First-principles data

DFT-PBE run on HfZrO4 in P21/m finished: volume = 11.4 Å^3/atom
DFT-PBEsol run on SnGe2S3 in P3m1 finished: volume = 20.6 Å^3/atom
DFT-PBEsol run on cubic lead difluoride finished: volume = 17.1 Å^3/atom [lab value: volume = 17.46 Å³/atom (diffraction)]
DFT-r2SCAN run on ferruccite (sodium fluoborate) finished: volume = 11.4 Å^3/atom [lab value: volume = 12.11 Å³/atom (diffraction)]
DFT (LDA) run on CuAu-I Ga0.5Al0.5As finished: volume = 22.4 Å^3/atom
WC run on Sr4HfTiNb2O12 in I4/mmm, no. 139 finished: volume = 12.9 Å^3/atom
DFT-PBE run on TaNbCN in R3m, no. 160 finished: volume = 11.1 Å^3/atom
MACE-MPA-0 (machine-learned potential) run on L21 FeCo2In finished: volume = 13.4 Å^3/atom [lab value: volume = 11.67 Å³/atom (diffraction)]